First-principles data

When tetragonal AlAs3Ga2 in No. 119 is calculated with GGA-PBEsol, the formation energy is -0.35 eV/atom.
When Y2ScInN4 in I-4m2 is calculated with PET-MAD-S 1.6+D3(BJ) (machine-learned potential) (remark: without LO-TO splitting), the highest zone-center phonon is 471 cm-1.
When trigonal ordered WS0.5Se1.5 in No. 164 (ordering with P-3m1 symmetry, 20% of pairs unlike) is calculated with GFN1-xTB (tight binding), the volume is 18.3 Å³/atom.
We ran DFT-LDA on CuInSiO4 in I212121 (at 3 GPa) and found that its volume is 10.8 Å³/atom.
When hexagonal Co8Ga2NdY in No. 191 is calculated with GGA-PBE, the volume is 14.6 Å³/atom.
We ran GFN1-xTB (tight binding) on rhombohedral Ga3O7P in No. 160 ((0001) plane strained biaxially by +3%) and found that its volume is 12.3 Å³/atom. When unstrained Ga3O7P (R3m) is measured, the volume is 11.06 Å³/atom (293 K, diffraction).
When a sheet of GeC is calculated with PBE+D3, the computed smallest direct gap is 2.027 eV.
When LuLaRu6Sn4 in P6/mmm (at 3 GPa) is calculated with GGA-PBE, the spin polarisation near the Fermi level is -7.66 % and the largest spin moment on one atom is 0.226 μB.